formula & space group & system & theory & computed minimum direct band gap [eV] & measured \\
\hline
Ba2WO5 & Pnma & +1% uniaxial strain along [001] & HSE06 & 4.321 & unstrained Ba2WO5 (Pnma): band gap 3.9 eV (powder, UV-vis diffuse reflectance) \\